Benchmark for LuOH (F-43m)

### Lattice constant a
| source | value | notes |
|---|---|---|
| PBEsol | 5.126 Å | calculated |
| lab | 5.172 Å | X-ray powder diffraction |